compound & space group & case & method & remark & static dielectric constant & observed \\
\hline
Zn$_{6}$ZrO$_{8}$ & Fm$\bar{3}$m, no. 225 & - & PBEsol+U & - & 27.6 & - \\
SnSi$_{5}$C$_{6}$ & P3m1, no. 156 & - & r²SCAN+D3(BJ) & - & 10.4 & - \\
Be$_{2}$HgSSe$_{2}$ & Cmc2$_{1}$, no. 36 & - & DFT (PBEsol) & - & 11.3 & - \\
ZnHgTi$_{2}$O$_{6}$ & R3, no. 146 & -1.2% axial strain in the [0001] direction & r2SCAN meta-GGA & - & 27.8 & - \\
RbMgAuSe2 & Cmme & - & DFT (PBEsol) & - & 12.2 & - \\
YAlO3 & Pnma & -1.2% uniaxial strain along [100] & DFT (PBEsol) & - & 17.2 & unstrained YAlO3 (Pnma): static permittivity = 15.7 (at microwave frequency) \\
scheelite-type YAsO$_{4}$ & - & - & DFT-LDA & - & 12.7 & - \\
BaTaNO2 & P4mm & - & DFT (PBEsol) & doubtful & 48.5 & BaTaNO2 (alloy, Pm-3m): static permittivity = 220 (film, low-frequency dielectric measurement) \\
RbPN$_{2}$ & I4/mcm, no. 140 & - & DFT (PBEsol) & doubtful & 6.9 & - \\
BaCu2O2 & I41/amd & +6.75% shear strain between [001] and [100] & DFT (PBEsol) & doubtful & 16.3 & - \\
BaBeAsH & P3m1, no. 156 & - & DFT (PBEsol) & - & 14.7 & - \\
AgZnVS$_{2}$O$_{2}$ & C2, no. 5 & - & DFT (PBEsol) & doubtful & 14.0 & - \\
SrCaNCl & R3m, no. 160 & - & r2SCAN meta-GGA & - & 13.1 & - \\
CsScTe$_{2}$ & P6$_{3}$/mmc, no. 194 & - & r2SCAN meta-GGA & - & 13.9 & - \\
K$_{2}$HgSiSe$_{4}$ & I$\bar{4}$2m, no. 121 & -2.4% axial strain in the [001] direction & r2SCAN meta-GGA & - & 10.3 & - \\
Li$_{5}$HF$_{4}$ & R$\bar{3}$m, no. 166 & (0001) plane strained biaxially by +2% & r2SCAN meta-GGA & - & 10.2 & - \\
AlB4N5 & I-4m2 & -1.5% biaxial strain in the (001) plane & DFT (PBEsol) & - & 8.5 & - \\
InAgCs$_{2}$Cl$_{6}$ double perovskite & Fm-3m & - & r²SCAN+D3(BJ) & - & 8.0 & - \\
NaInSe$_{2}$ & P$\bar{3}$m1, no. 164 & (0001) plane strained biaxially by -3% & DFT (PBEsol) & doubtful & 15.2 & - \\
K2TlVSe4 & I-42m & at 1.5 GPa & DFT (PBEsol) & doubtful & 14.5 & - \\
MgBiO$_{3}$ & R$\bar{3}$, no. 148 & - & r2SCAN meta-GGA & - & 21.8 & - \\
Ca$_{2}$MgO$_{3}$ & P$\bar{3}$m1, no. 164 & - & DFT (PBEsol) & - & 14.8 & - \\
Lu$_{2}$Ge$_{2}$O$_{7}$ & Fd$\bar{3}$m, no. 227 & fixed Lu$_{2}$Si$_{2}$O$_{7}$ cell & DFT (PBEsol) & - & 14.0 & - \\
K$_{2}$Cd$_{2}$F$_{4}$BrCl & I4mm, no. 107 & - & r²SCAN+D4 & - & 5.3 & - \\
In$_{2}$GaAl$_{3}$As$_{6}$ & P31m, no. 157 & - & DFT (PBEsol) & doubtful & 13.6 & - \\
monoclinic Cu2SiS3 & Cc & +1.2% uniaxial strain along [001] & r2SCAN meta-GGA & - & 9.9 & - \\
CsRbMg$_{2}$Sb$_{2}$ & P4mm, no. 99 & - & DFT (PBEsol) & doubtful & 12.6 & - \\
Zn$_{3}$Al$_{2}$Te$_{6}$ & R3, no. 146 & - & DFT (PBEsol) & - & 11.1 & - \\
K$_{2}$AgRhF$_{6}$ & Fm$\bar{3}$m, no. 225 & - & r2SCAN meta-GGA & - & 13.6 & - \\
HfSiO$_{4}$ & I4$_{1}$/amd, no. 141 & (001) biaxial strain, ε$_{∥}$ = +3%, ε$_{⊥}$ = 0 & DFT (PBEsol) & - & 13.6 & unstrained HfSiO4 (I41/amd): static permittivity = 9.71 (powder, LCR meter at 1 MHz) \\
hexagonal GaP & - & (10$\bar{1}$0) plane strained biaxially by -1.5% & r2SCAN meta-GGA & - & 10.9 & unstrained GaP (zincblende, F-43m): static permittivity = 11.1 (300 K) \\
NaSr$_{2}$CsCl$_{6}$ & R3, no. 146 & fixed NaSr$_{2}$TlCl$_{6}$ cell & r2SCAN meta-GGA & - & 6.5 & - \\